cubic SnAg2Sb (Fm-3m)
functional: GGA-PBEsol
remark: without LO-TO splitting
highest Γ-point phonon frequency: 87 cm^-1

triclinic InTlCa2Br5Cl (P1)
functional: r²SCAN
remark: without LO-TO splitting
highest Γ-point phonon frequency: 243 cm^-1

monoclinic Sn2HfSe6 (C2/m)
functional: r²SCAN+D3(BJ)
remark: without LO-TO splitting
highest Γ-point phonon frequency: 243 cm^-1

Sn3S3Se2Te (P3m1)
functional: r²SCAN+rVV10
remark: without LO-TO splitting
highest Γ-point phonon frequency: 331 cm^-1

monoclinic ZnPbSeTe (Cc), on the lattice of CdZnSeTe
functional: GGA-PBEsol
remark: without LO-TO splitting
highest Γ-point phonon frequency: 226 cm^-1

AlSb, +2.25% shear strain between [110] and [001]
functional: PET-OMAD-S (machine-learned potential)
remark: without LO-TO splitting
highest Γ-point phonon frequency: 313 cm^-1
experiment: unstrained AlSb (F-43m): highest zone-centre phonon 319 cm⁻¹ (infrared reststrahlen reflectivity)

monoclinic Al3In4P6Sb (Cm)
functional: PET-OMAD-S (machine-learned potential)
remark: without LO-TO splitting
highest Γ-point phonon frequency: 422 cm^-1

tetragonal Ga2Co2LaB (P4/mmm), +3.38% shear strain between [100] and [001]
functional: r²SCAN
remark: without LO-TO splitting
highest Γ-point phonon frequency: 526 cm^-1

ZrCuSiAs-type CuCeOSe (P4/nmm), on the lattice of CeCuOTe
functional: GGA-PBEsol
remark: without LO-TO splitting
highest Γ-point phonon frequency: 388 cm^-1

AuGaSe2 (P1), on the lattice of AuGaTe2
functional: HSE06+D3(BJ)
remark: without LO-TO splitting
highest Γ-point phonon frequency: 278 cm^-1

monoclinic BiAg2AsO6 (C2), +2.4% uniaxial strain along [100], other dimensions held
functional: PET-OMat-S (machine-learned potential)
remark: without LO-TO splitting
highest Γ-point phonon frequency: 582 cm^-1

orthorhombic ZnHgCd2Se3S (Pmm2), +2.4% biaxial strain in the (001) plane, other dimensions held
functional: GGA-PBEsol
remark: without LO-TO splitting
highest Γ-point phonon frequency: 249 cm^-1